When Al5LaSr4 (space group P4/mmm, tetragonal) (at the lattice parameters of Sr4Mg5La) is calculated with optB88-vdW (remark: doubtful), the electronic density of states near the Fermi level (within about 0.2 eV) is 0.722 states/eV per atom.

When Mo11W (space group Immm, orthorhombic) (shear strain of +1.8% between the [001] and [010] directions) is calculated with r²SCAN, the electronic density of states near the Fermi level (within about 0.4 eV) is 0.579 states/eV per atom, the ΔE vs. the undeformed cell is 1.846 meV/atom and the shear stress component is 2.053 GPa.

We ran LDA on HfS2Se2Sn (space group C2/m, monoclinic) and found that its average volume per atom is 23.0 Å³/atom.

When InMn4Zr (space group F-43m, cubic) (AFM ↑↑↓↓) is calculated with GGA-PBEsol, the electronic density of states near the Fermi level (within about 0.2 eV) is 1.123 states/eV per atom, the highest spin moment of any atom is 1.194 μB and the energy relative to the ferromagnetically initialized state is -5.691 meV per Mn atom.

We ran HSE on NaO2Sc (space group R-3m, rhombohedral) (at the lattice parameters of NaYbO2) (remark: doubtful) and found that its conduction-band effective mass is 0.47 m_e.

We ran PET-OMat-S (machine-learned potential) on Al3B2P5 (space group R3m, rhombohedral) and found that its elastic stiffness c44 is 52.54 GPa, its Voigt-Reuss-Hill Poisson ratio ν_VRH is 0.251, its Vickers hardness H_V from an empirical formula is 8.989 GPa, its v_L (polycrystal) is 8.476 km/s, its transverse sound velocity v_t of the polycrystalline aggregate is 4.887 km/s and its θ_D from elastic constants is 626.4 K.

We ran GGA-PBEsol on Ba2BiKO5 (space group Immm, orthorhombic) (-1% biaxial strain parallel to (010)) and found that its ΔE vs. the undeformed cell is 2.007 meV/atom and its average in-plane normal stress (+ tensile, − compressive) is -1.750 GPa.

When Rh2CoGe (space group I4/mmm) (on the lattice of Rh2CoPb) is calculated with AM05, the electronic density of states near the Fermi level (within about 0.2 eV) is 1.233 states/eV per atom, the average electron speed at the Fermi level is 2.300 10⁵ m/s, the electron spin polarization in an energy window around E_F is -57.09 % and the highest spin moment of any atom is 1.862 μB.

We ran PET-OMat-S (machine-learned potential) on WNi5Al4 (space group P4/mmm) (remark: without LO-TO splitting) and found that its highest phonon wavenumber at q = 0 (without LO–TO splitting) is 328 cm-1.

When CaMgO2 (space group Pmmn, orthorhombic) is calculated with optB88-vdW, the heat of formation is -3.20 eV per atom.

We ran LDA on cubic SiV3 and found that its electronic density of states near the Fermi level (within about 0.2 eV) is 1.548 states/eV per atom.

We ran GGA-PBEsol on O3PbTi (space group Amm2, orthorhombic) and found that its orientationally averaged effective hole mass (harmonic average) is 0.455 m_e.

When Ag5Cu3 (space group P2/m, monoclinic) (+1.6% biaxial strain parallel to (001)) is calculated with r²SCAN, the electronic density of states near the Fermi level (within about 0.2 eV) is 0.300 states/eV per atom, the ΔE vs. the undeformed cell is 3.025 meV/atom and the average in-plane normal stress (+ tensile, − compressive) is 1.700 GPa.

When Hf3Pd4Si4 (space group Immm) is calculated with r²SCAN, the calculated electronic band gap is 0.00 eV.

We ran SevenNet-0 (machine-learned potential) on As4CdGa4Se (space group Cm, monoclinic) and found that its average volume per atom is 24.8 Å³/atom.

We ran rev-vdW-DF2 on S3Se2TeTi3 (space group P3m1, trigonal) (at the lattice parameters of Mo3S3Se2Te) and found that its mean nearest-neighbor separation is 2.490 Å and its average Ti-site bond length (6 nearest neighbors) is 2.517 Å.

We ran GGA-PBEsol on BiNbO4 (space group Cmcm, orthorhombic) and found that its median of the optical transition energies is 6.633 eV.

When CoS2Ti6 (space group P-62m, hexagonal) is calculated with rMS-RPBEl, the calculated electronic band gap is 0.00 eV.

We ran r²SCAN on CrO8SiY2 (space group I-4, tetragonal) and found that its calculated electronic band gap is 0.87 eV.

When Al4As4Bi3In3 (space group R3m, rhombohedral) is calculated with r²SCAN, the density is 5.624 g/cm3, the mean nearest-neighbor separation is 2.596 Å, the length of lattice vector a is 4.341 Å, the unit-cell edge length c is 74.86 Å and the average Bi-site bond length (4 nearest neighbors) is 2.763 Å.

We ran revTPSS on GeH3Cl (space group Cmc21) and found that its conduction-band effective mass is 0.62 m_e.

When L12 FePd3 (ferromagnetic (001) sheets with alternating magnetization) is calculated with r²SCAN, the length of lattice vector a is 3.863 Å, the density is 10.80 g/cm3 and the mean nearest-neighbor separation is 2.724 Å. As measured, FePd3 (ordered AuCu3 type, Pm-3m) has a = 3.854 Å (296 K, X-ray powder diffraction).

When Ba2ScFeO6 (space group Fm-3m) is calculated with HSE, the calculated electronic band gap is 1.50 eV.

We ran r²SCAN on C5H5ClIAs (space group P21/m) (at 3 GPa) (remark: doubtful) and found that its conduction-band effective mass is 1.35 m_e.